DFT results

Compound & Space group & Case & observed & Theory & Remark & Result \\
\hline
rhombohedral LiAgF$_2$ & #166 & -2% uniaxial strain along [1-100] & - & MACE-MPA-0 (machine-learned potential) & - & atomic volume 12.5 A^3/atom \\
rhombohedral Mg$_2$AsI & #160 & +1.5% biaxial strain in the (0001) plane & - & LDA & without LO-TO splitting & highest-frequency Γ mode without LO–TO splitting 345 1/cm \\
rhombohedral Ti$_8$C$_5$ & #166 & - & - & LDA & - & density of states within about 0.4 eV of the Fermi energy 0.479 states/eV per atom \\
trigonal MgZn$_3$S$_3$Te & #156 & - & - & MACE-MPA-0 (machine-learned potential) & - & incompressibility 54 GPa \\
monoclinic VPtTe$_4$ & #10 & - & - & LDA & - & density of states within about 0.2 eV of the Fermi energy 0.658 states/eV per atom; near-E$_F$ spin polarization 47.79 %; highest spin magnetic moment among all atomic sites 1.419 μ_B \\
L12 Pt3Fe & Pm-3m & - & ordered moment 3.3 μB (for Fe, neutron diffraction) & MS2 & not the ground state & density of states within about 0.2 eV of the Fermi energy 0.907 states/eV per atom; mean carrier speed at the Fermi energy 3.896 10⁵ m/s; near-E$_F$ spin polarization -23.53 %; highest spin magnetic moment among all atomic sites 3.421 μ_B \\
GeSb2Se2Te2 & - & sheet & - & rVV10 & doubtful & electron affinity χ 4.19 eV \\
BaAl2SnO6 & R32 & - & - & MACE-MPA-0+D3(BJ) (machine-learned potential) & - & formation energy per atom -2.54 eV per atom \\
galena (PbS) & Fm-3m & - & shear modulus 31.9 GPa (galena, single crystal, 298 K), Young's modulus 70.2 GPa (rock salt, ultrasonic sound velocity), C11 124 GPa (300 K), C12 29.8 GPa (galena, single crystal, 298 K), C44 25 GPa (galena, single crystal, 298 K) & PBE & - & Hill shear modulus 30.32 GPa; Young's modulus E in the Hill approximation 76.39 GPa; elastic modulus C$_{11}$ 125.5 GPa; elastic modulus C$_{12}$ 16.74 GPa; elastic modulus C$_{44}$ 20.06 GPa \\
tetragonal PbCdSSe & #123 & - & - & r²SCAN & - & atomic volume 24.9 A^3/atom \\
rhombohedral Cr$_3$MnSi$_4$ & #146 & - & - & PBEsol & - & density of states within about 0.2 eV of the Fermi energy 0.930 states/eV per atom; near-E$_F$ spin polarization 10.05 %; highest spin magnetic moment among all atomic sites 0.969 μ_B \\
trigonal ordered In$_{0.75}$Ga$_{0.25}$Se & #156 & - & - & LDA & doubtful: it includes the strain energy of another functional's geometry & formation energy per atom -0.47 eV per atom \\
cubic ordered Cd$_{0.75}$Zn$_{0.25}$S & #215 & - & - & LDA & - & atomic volume 22.7 A^3/atom \\
monoclinic GaAl$_2$P$_3$ & #8 & +4.5% uniaxial strain along [001], other dimensions held & - & PBE0@PBE & - & theoretical bandgap energy 2.83 eV \\
CdSe & Fm-3m & - & CdSe (P63mc): shear modulus 15.3 GPa, Young's modulus 50 GPa & PET-OMat-S (machine-learned potential) & - & Hill shear modulus 30.07 GPa; Young's modulus E in the Hill approximation 77.62 GPa; total energy per atom referenced to the zinc-blende (B3) structure 142.6 meV/atom \\
orthorhombic Hg$_2$MgSeTe$_2$ & #44 & - & - & PBEsol & doubtful: the gap is so narrow that the bands may be crossed or inverted & theoretical direct band gap 0.030 eV \\